DFT results

vdW-DF2 run on FeAlF5 (space group Immm), +0.75% uniaxial strain along [010] finished: highest spin moment of any atom = 3.696 μ_B, strain energy = 0.271 meV atom⁻¹, σ (uniaxial, tension positive) = 0.920 GPa
DFT (PBE) run on Bi2Sb2SeS2Te3, two-dimensional (2D) nanosheet finished: electron effective mass = 0.11 m₀
DFT (PBEsol) run on tetragonal ScGaN2 (space group P-4m2), +3% uniaxial strain along [100] finished: average volume per atom = 12.9 Å3/atom
GFN1-xTB (tight binding) run on hexagonal Sn (space group P6_3/mmc) finished: average volume per atom = 34.5 Å3/atom [experiment: Sn (I41/amd): volume = 27.06 Å³/atom (298 K, diffraction)]
DFT (PBEsol) run on rhombohedral Ta4Nb3C7 (space group R3m), -2% biaxial strain in the (0001) plane finished: cell parameter a = 3.081 Å, unit-cell edge length c = 54.69 Å, mass density = 12.04 g/cc, average nearest-neighbour interatomic distance = 2.200 Å, minimum first-shell coordination distance d_min of Ta = 2.194 Å, longest center-to-vertex distance in the Ta coordination polyhedron = 2.206 Å
SevenNet-l3i5 (machine-learned potential) run on tetragonal NbCo2Al (space group P4/mmm) finished: average volume per atom = 13.0 Å3/atom
DFT (PBE) run on Ga3Al3As5Sb (space group P3m1), -3% biaxial strain in the (10-10) plane finished: unit-cell edge length c = 19.59 Å, mass density = 4.587 g/cc, average nearest-neighbour interatomic distance = 2.454 Å, minimum first-shell coordination distance d_min of Ga = 2.449 Å, longest center-to-vertex distance in the Ga coordination polyhedron = 2.618 Å, strain perpendicular to the (10-10) plane = 1.948 %
MACE-MPA-0 (machine-learned potential) run on rhombohedral Sc6InN7 (space group R-3m), -2% uniaxial strain along [11-20] finished: strain energy = 5.533 meV atom⁻¹, σ (uniaxial, tension positive) = -7.692 GPa
DFT (PBE) run on rhombohedral Sc2InAl2N5 (space group R-3m), -2.4% biaxial strain in the (11-20) plane (remark: doubtful) finished: electron effective mass = 0.42 m₀
MACE-MPA-0 (machine-learned potential) run on monoclinic Lu2TaNbO8 (space group P2) finished: VRH shear modulus G = 53.96 GPa, isotropic Young's modulus in the Voigt–Reuss–Hill (VRH) scheme = 139.4 GPa, isotropic Poisson ratio (VRH) = 0.292, vL (polycrystal) = 4.621 km/s, speed of sound (shear waves, polycrystal) = 2.505 km/s, Debye temperature (elastic) = 362.5 K
DFT (PBE) run on rhombohedral CrHfCN (space group R3m) (remark: not the ground state) finished: net magnetic moment μ = 0.57 Bohr magnetons per atom
PET-OMAD-S (machine-learned potential) run on hexagonal AuGaO2 (space group P6_3/mmc) finished: VRH shear modulus G = 61.16 GPa, isotropic Young's modulus in the Voigt–Reuss–Hill (VRH) scheme = 163.5 GPa, elastic constant C11 = 244.5 GPa, elastic constant C12 = 96.56 GPa, elastic constant C13 = 108.6 GPa, elastic constant C33 = 436.6 GPa
r2SCAN meta-GGA run on orthorhombic MnCoB2 (space group Pmn2_1) finished: density of states N(E) averaged over approximately EF ± 0.2 eV = 0.339 states/eV per atom, near-EF spin polarization = -47.42 %, highest spin moment of any atom = 2.380 μ_B
r2SCAN meta-GGA run on W2S3Se, sheet, +1% uniaxial strain in its plane, at right angles to a shortest lattice vector, other dimensions held (remark: doubtful) finished: CBM depth below vacuum = 3.59 eV
DFT (PBE) run on orthorhombic Zr3SiO8 (space group Amm2) finished: calculated smallest valence-to-conduction band gap at the same k-point = 3.670 eV
PBE+D3(BJ) run on hexagonal WNbS4 (space group P-6m2) finished: average volume per atom = 18.0 Å3/atom
HSE06@PBE run on BiSbTe3 (space group Pmc21), +0.8% biaxial strain in the (001) plane finished: calculated VBM–CBM gap = 0.72 eV
DFT-LDA run on rhombohedral Sc3GaO6 (space group R3), +3.6% uniaxial strain along [1-100] finished: average volume per atom = 10.9 Å3/atom
HSE06 hybrid DFT run on tetragonal Ga2AlAs2Sb (space group I-4m2), +1% biaxial strain in the (001) plane finished: calculated VBM–CBM gap = 0.90 eV
DFT (PBEsol) run on CdSnO3 (space group C2/m) finished: enthalpy of formation = -1.41 eV atom⁻¹
DFT (PBE) run on monoclinic Sc2GeSiO7 (space group Cm) finished: electron effective mass = 2.36 m₀
DFT (PBE) run on monoclinic LaScTa2S8 (space group Cm) (remark: doubtful) finished: harmonic average of the effective mass of holes over crystal directions = 2.403 m₀
PBE+D3(BJ) run on RbSrBr2I (space group P4/mmm) finished: lowest optical phonon frequency at Γ (imaginary shown as negative) = -36.64 cm^-1
rVV10 run on hexagonal AlN (space group P-6m2), started as P-6m2 finished: calculated smallest valence-to-conduction band gap at the same k-point = 2.010 eV [experiment: AlN (F-43m): smallest direct gap = 5.93 eV (film, spectroscopic ellipsometry)]